crystal & symmetry & system & method & remark & result & measured \\
\hline
Li6AgPdGa4Al6 & P-62m, no. 189 & - & PET-MAD-S 1.6 (machine-learned potential) & - & ΔEf -0.34 eV atom⁻¹ & - \\
ScRuSi (10-10) surface & P-62m, no. 189 & film 11.9 angstroms in thickness & r²SCAN+SOC & - & workfunction 3.97 eV & - \\
GdCuO2 & R-3m, no. 166 & - & rigid-ion Morse (force field) & doubtful: it relaxed to a cell whose proportions differ from the given one's by over 8% & cell volume per atom 15.8 Å³/atom & - \\
GaAlP2 & R-3m & (11-20) surface, 7.7 Å film & DFT (LDA) & - & electron affinity 4.41 eV & - \\
CaPtSb & Pnma, no. 62 & Bi-for-Sb substitution (BiSb), sublattice concentration 1/8 & r²SCAN+SOC & - & electronic density of states near the Fermi level (within about 0.4 eV) 0.369 states/eV per atom & - \\
CdI2-type CoBr2 & - & isolated sheet, 2 layers thick & DFT-HSE06 & - & computed band-gap energy 3.46 eV & CoBr2 (P-3m1): band gap = 3.0 eV (film, 1 layer, scanning tunnelling spectroscopy) \\
Mg2LaZn2Sn2 & - & film, in (11-20) orientation,, slab thickness of about 9 Å, indexed in the ordered cell, Mg atoms nearest the surface replaced with Li & DFT-PBEsol & - & mean nearest-neighbour distance 2.780 Å; vertical distance between the top and bottom atoms 7.350 Å; dNN between a substituted site and the rest of the film 2.828 Å & - \\
Ti4AuInC2 & P-6m2, no. 187 & - & r²SCAN+SOC & - & electronic density of states near the Fermi level (within about 0.2 eV) 0.652 states/eV per atom & - \\
CoPt2Ni4 (1 0 0) surface & C2/m, no. 12 & film 8.4 angstroms in thickness & DFT-HSE06 & - & computed band-gap energy 0.00 eV & - \\
HgZn5Te6 & R3 & - & DFT-HSE06 & - & computed largest Eg near the Fermi energy 1.756 eV; computed energy gap between occupied and unoccupied states 1.756 eV & - \\
ScIn2Se4 & R-3m, no. 166 & - & BEEF-vdW & - & ΔEf -0.86 eV atom⁻¹ & - \\
SnSi6C & P3m1, no. 156 & neutral vacant Si site (VSi) (site 2 of 6), supercell of 32 atoms & DFT-r2SCAN & - & mean outward relaxation of the nearest neighbours around the defect -0.187 Å; max. displacement of host atoms 0.312 Å & - \\
Ru4Rh5 & I4/mmm & - & optB88-vdW & doubtful: it includes the strain energy of another functional's geometry & ΔEf 0.03 eV atom⁻¹ & - \\
YAg8 (1 1 0) surface & I4/mmm, no. 139 & film 6.2 angstroms in thickness & rev-vdW-DF2 & doubtful: it includes the strain energy of another functional's geometry & surface formation energy 1.00 J/m^2 & - \\
Cr3Si-type Nb3Rh & - & - & DFT-r2SCAN & - & cell volume per atom 17.0 Å³/atom & volume = 16.73 Å³/atom (diffraction) \\
In2Ga2BAs5 & Cm, no. 8 & neutral antisite In on the As sublattice (InAs) (site 1 of 5), supercell of 50 atoms & DFT-r2SCAN & - & net magnetic moment of the simulation cell (spin only) 0.000 Bohr magnetons; maximum local spin moment 0.000 Bohr magnetons & - \\